Computed values

Formula & Space group & Case & Theory & Volume per atom [Å³/atom] & measured \\
\hline
InN & No. 216 & - & PBEsol & 15.5 & InN (P63mc): volume 15.39 Å³/atom (diffraction) \\
Li4TeSeO8 & Amm2 & -3% biaxial strain in the (001) plane & PBEsol & 11.1 & - \\
SnGe3 & P-4m2 & - & LDA & 24.5 & - \\
thortveitite-type Mn2P2O7 & C2/m & +0.5% biaxial strain in the (100) plane & AM05 & 11.4 & unstrained Mn2P2O7 (C2/m): volume 11.45 Å³/atom (diffraction) \\
Ba3HfTi2O9 & Cmm2 & - & PBEsol & 13.2 & - \\
Li2AgVF6 & P21/c & - & PBE+U & 12.5 & - \\
Si$_{4}$C$_{3}$Ge & No. 215 & - & LDA & 12.3 & - \\
Ga3AlP4 & Cm & - & PBE & 20.9 & - \\
Mg6SeTe5 & P3m1 & - & PBE & 33.1 & - \\
HfCo$_{2}$ & No. 227 & - & CHGNet 0.3.0 (machine-learned potential) & 13.5 & volume 13.68 Å³/atom (diffraction) \\
MnFeCoNi & Pmm2 & - & MEAM (force field) & 11.5 & - \\
WMoN & R3m & at 1.5 GPa & r2SCAN & 12.0 & - \\
CsMgGdS3 & Cmcm & - & PBE+U & 29.8 & - \\
CsBe2BO3F2 & R32 & - & r2SCAN & 13.6 & volume 13.58 Å³/atom (293 K, diffraction) \\
Mg$_{5}$Zn$_{3}$Se$_{8}$ & No. 160 & - & PBEsol & 19.5 & - \\
LiCuCl$_{2}$ & No. 156 & - & PET-OMat-S (machine-learned potential) & 20.2 & - \\